DFT results

Fe6CoPd [No. 38], +2.25% shear strain between [100] and [010]
functional: DFT-r2SCAN
net spin moment: 2.4 μB/atom

CuAu-ordered Ga0.5In0.5Sb, at 1.5 GPa
functional: DFT-r2SCAN
remark: doubtful; without LO-TO splitting
highest phonon wavenumber at q = 0 (without LO–TO splitting): 207 1/cm

tetragonal BiOI [No. 129], +1.6% biaxial strain in the (001) plane
functional: r²SCAN+D3(BJ)
strain energy: 4.976 meV/atom
mean in-plane normal stress in the tension-positive convention: 2.064 GPa

hcp In [No. 194]
functional: DFT-PBE
Debye temperature ΘD from the average sound velocity: 71.42 K
observed: In (I4/mmm): Debye temperature = 109 K (0 K, calorimetric)

NbN [No. 225]
functional: DFT-PBE
remark: without LO-TO splitting
highest phonon wavenumber at q = 0 (without LO–TO splitting): 368 1/cm

IrWO5 [No. 38]
functional: DFT-PBEsol
bulk modulus K: 225 GPa

MoOS [No. 129]
functional: r²SCAN+rVV10
calculated electronic band gap: 0.0 eV

AuAg3Sn4 [No. 10]
functional: vdW-DF2
DOS within ~0.2 eV of EF: 0.479 states/eV per atom

CaZnW2O8 [No. 3]
functional: DFT-PBEsol
cell volume per atom: 12 A^3/atom

YLiS2O8 [No. 38], at 15 GPa
functional: DFT (LDA)
calculated electronic band gap: 5.3 eV

trigonal Te [P3121]
functional: PET-OMAD-S+D3(BJ) (machine-learned potential)
remark: doubtful
single-crystal elastic constant C11: 62.63 GPa
single-crystal elastic constant C12: 46.05 GPa
single-crystal elastic constant C13: 60.16 GPa
single-crystal elastic constant C33: 68.21 GPa
single-crystal elastic constant C44: 21.41 GPa
observed: C11 = 33 GPa (single crystal), C12 = 8.6 GPa (trigonal, single crystal, constant electric field), C13 = 25.7 GPa (single crystal), C33 = 71.7 GPa (single crystal), C44 = 31.2 GPa (trigonal, single crystal, constant electric field)

NaAg2BiS4 [I-42m]
functional: SevenNet-l3i5 (machine-learned potential)
minimum optical phonon frequency ω_min at the Γ point (imaginary modes negative): 14.32 1/cm